Calculated properties

HSE predicts that Ga₄AsP₃ (P4̄3m, no. 215) (remark: doubtful: it includes the strain energy of another functional's geometry) has an E_mix (ref. GaP and GaAs, both F4̄3m) of 5.886 meV per atom. PET-MAD-S 1.6+D3(BJ) (machine-learned potential) predicts that Al₄B₄N₄Sb₃As (P6̄m2, no. 187) (remark: doubtful: the cell and its end members may not have kept one structure) has an E_mix (ref. AlBNAs and AlBNSb, both P6̄m2) of -2.284 meV per atom. GGA-PBEsol gives the (110) surface of Pd (Fm-3m) (9.6 Å film) a surface energy σ of 1.99 J/m2. In experiments on Pd (fcc, Fm-3m), the mean surface energy is 2.1 J/m². optB88-vdW predicts that the (110) facet of zincblende CdO (9.1 Å film) has a surface energy σ of 0.94 J/m2. Experimentally, CdO (Fm-3m) has a mean surface energy of 0.5 J/m² (rough surface enthalpy from heat of dissolution of powder, heat of solution calorimetry). GGA-PBE predicts that a sheet of HfTiS2Se2 (remark: doubtful) has a density of states within about 0.4 eV of the Fermi energy of 0.154 states/eV per atom. GGA-PBEsol gives wurtzite MgTe (P6₃mc, no. 186) an average volume per atom of 33.4 Å³/atom. In the lab, it shows a volume of 33.00 Å³/atom (diffraction). GGA-PBE gives the (100) facet of La₄N₂S₃ (Pnnm, no. 58) (13.6 Å film) an average nearest-neighbor distance of 2.501 Å and a minimum interatomic distance of 2.252 Å. r2SCAN+rVV10 gives V_{Ga}⁰ in GaAlN₂ (R3̄m, no. 166) (28-atom cell, from the pure elements) (remark: doubtful: it includes the strain energy of another functional's geometry) a defect formation enthalpy ΔH_f of 5.31 eV. LDA predicts that the (001) facet of α-ReCsO₄ (I4₁/amd, no. 141) (7.3 Å film) has an electron affinity (EA) of 3.32 eV. PET-OMat-S (machine-learned potential) gives Hfᵢ⁰ in Hf₂SSe₂Te (P3m1, no. 156) (under +1.2% of biaxial strain in the (0001) plane (on the ordered crystal's own axes), 24-atom cell, from the pure elements) (remark: doubtful: it includes the strain energy of another functional's geometry) a defect formation enthalpy ΔH_f of -0.85 eV. PBE+D3(BJ) gives Sb substituting for Sn (site 3 of 3) in Sn3S2Se4 (P3m1) (1 in 12) (remark: doubtful: the moment doesn't fit the electron count, so bands are partly filled on this k-mesh) a calculated gap between the highest occupied and lowest unoccupied levels of 0.000 eV. GGA-PBEsol gives the (100) facet of CoRuSi₂ (P2₁, no. 4) (13.7 Å film) a work function φ of 4.53 eV. PBE+D3(BJ) gives a free-standing 2D crystal of Ge₂CO₂ (I4̄m2, no. 119) (4 layers) a cleavage energy of 0.38 J/m2. GGA-PBE predicts that the (112̄0) facet of B₂AlAsSb₂ (P3m1, no. 156) (5.7 Å film) has a work function φ of 5.00 eV. SCAN predicts that the (110) surface of AlN (F-43m) (9.3 Å film) (remark: doubtful: it includes the strain energy of another functional's geometry) has a surface energy σ of 2.50 J/m2. SevenNet-l3i5 (machine-learned potential) predicts that a neutral Pb vacancy (next to 3 Se and 3 Te) in Pb3SeTe2 (P-3m1) (24-atom cell, from the pure elements) has a defect formation enthalpy ΔH_f of 1.36 eV. GGA-PBE gives V_{Si}⁰ (next to 2 Si, 3 Ti and 4 Zr) in TiZrSi₂ (Pmn2₁, no. 31) (32-atom cell) a mean radial displacement of the defect's first coordination shell (positive outward) of -0.018 Å and a largest displacement magnitude among host-lattice atoms of 0.103 Å. GGA-PBEsol predicts that Al_{Cd} in CdSnSbBi (R3m, no. 160) (25% Al) has a lattice constant a of 4.670 Å, a lattice parameter c of 22.36 Å, a mean dopant–neighbour distance over the 4 closest atoms of 2.738 Å and a ΔV/V (per-atom volumes) of -1.254 %. r²SCAN gives the (010) facet of W₆Ta (Fmmm, no. 69) (6.7 Å film) an average nearest-neighbor distance of 2.705 Å, a slab thickness d between the centres of the outermost atoms of 4.695 Å and a minimum interatomic distance of 2.678 Å. GGA-PBEsol gives Ta_{Nb} in Co₄NbTi (F4̄3m, no. 216) (1 in 4) (remark: doubtful) a total spin magnetic moment of the cell of 4.466 μ_B and a highest spin magnetic moment among all atomic sites of 0.296 μ_B. PET-OMAD-S (machine-learned potential) predicts that In3Sn2 (C2/m) (remark: doubtful: it relaxed to a cell whose proportions differ from the given one's by over 8%) has a lowest ω_opt(Γ) (< 0 if imaginary) of 28.16 cm⁻¹. MACE-MPA-0+D3(BJ) (machine-learned potential) gives Mg_{In} (site 2 of 3) in Al₂In₃As₅ (R3m, no. 160) (1 in 12) a substitution energy E_sub of -0.50 eV. RPBE gives the (010) facet of WTa (Cmmm, no. 65) (13.9 Å film) a work function φ of 4.64 eV. GGA-PBEsol gives Al_{Ti} in a sheet of TiS₂ (25% Al) a work function φ of 6.53 eV. PET-OMat-S (machine-learned potential) predicts that Cr₂MoNbN₂ (P4mm, no. 99) has a C44 of 106.2 GPa, a Poisson's ratio ν_H in the Hill approximation of 0.295, a polycrystalline longitudinal sound velocity of 7.673 km/s, a transverse wave speed c_T in a polycrystalline solid of 4.135 km/s and a Debye temperature from elastic constants of 618.1 K. HSE06@PBE predicts that AlGa₂Sb₃ (I4̄m2, no. 119) has a calculated minimum direct energy gap of 0.947 eV. HSE06@PBE predicts that GeSnSiN4 (I212121) has a calculated E_g of 3.01 eV. PET-OMAD-S (machine-learned potential) predicts that the (100) facet of MoWSi₄ (C2/m, no. 12) (3.9 Å film) has a surface energy σ of 2.44 J/m2. LDA gives Oᵢ⁰ in IrBa₂O₄ (I4/mmm, no. 139) (35-atom cell, from the pure elements) a defect formation enthalpy ΔH_f of 0.65 eV. GGA-PBE predicts that the (001) facet of TiN (8.5 Å film) has a work function φ of 2.79 eV. As measured, TiN (Fm-3m) has a work function of 3.75 eV. PET-OMat-S (machine-learned potential) gives V_{Al}⁰ (next to 3 Cd and 1 Pt) in Al₈Cd₂PtNi (P2/m, no. 10) (24-atom cell, from the pure elements) a defect formation enthalpy ΔH_f of 0.15 eV. PBE+D3(BJ) gives a free-standing 2D crystal of Sn₂GeSe₆ (remark: doubtful: it includes the strain energy of another functional's geometry) a ΔE_f of -0.20 eV per atom.